Computed values

With GGA-PBEsol, we obtain for AuAgK<sub>4</sub>P<sub>2</sub> (C2/m, #12) a volume per atom of 27.3 Å3/atom. Calculations on HfSi<sub>2</sub>N<sub>4</sub> (Cc, #9) with GGA-PBEsol yield a volume per atom of 10.6 Å3/atom. Calculations on ditantalum pentoxide (Cmmm, #65) with SevenNet-0+D3(BJ) (machine-learned potential) yield a volume per atom of 14.0 Å3/atom. In the lab, Ta2O5 (Pmmm) shows a volume of 12.73 Å³/atom (diffraction). Calculations on GeSc<sub>2</sub>S<sub>4</sub> (I-4m2, #119) with LDA yield a volume per atom of 19.3 Å3/atom. Calculations on Y3Sc3FeSbP (Pm) with LDA yield a volume per atom of 21.2 Å3/atom. Calculations on In3Al3P3SbAs2 (Pm) with PET-OMat-S (machine-learned potential) yield a volume per atom of 25.7 Å3/atom. Calculations on SnSi<sub>2</sub> (Imma, #74) with r²SCAN yield a volume per atom of 24.5 Å3/atom. Calculations on GaAs (Cmc21) with GFN1-xTB (tight binding) yield a volume per atom of 24.1 Å3/atom. In the lab, GaAs (F-43m) shows a volume of 22.59 Å³/atom (diffraction). Calculations on ordered In<sub>0.6</sub>Al<sub>0.4</sub>Sb (Imm2, #44) with GGA-PBE yield a volume per atom of 33.8 Å3/atom. With GGA-PBE, we obtain for BiAuAg<sub>4</sub> (C2, #5) a volume per atom of 20.0 Å3/atom. Calculations on In3Ga3Al2P8 (C2) with GGA-PBE yield a volume per atom of 22.8 Å3/atom. With r2SCAN+rVV10, we obtain for Cl3FeRb (#194) a volume per atom of 24.7 Å3/atom. Calculations on aluminum(III) oxide (P3<sub>1</sub>21, #152) with GGA-PBEsol yield a volume per atom of 12.3 Å3/atom. Measurements on Al2O3 (R-3c) find a volume of 8.50 Å³/atom (diffraction). Calculations on MoWSSe<sub>3</sub> (Pmn2<sub>1</sub>, #31) with PBE+D3(BJ) yield a volume per atom of 19.2 Å3/atom. With PET-OMAD-S+D3(BJ) (machine-learned potential), we obtain for ordered Sc<sub>0.5</sub>Ga<sub>0.5</sub>N (P3m1, #156) a volume per atom of 12.5 Å3/atom. Calculations on ordered Al<sub>0.25</sub>In<sub>0.75</sub>P (P-43m, #215) with GGA-PBE yield a volume per atom of 24.9 Å3/atom.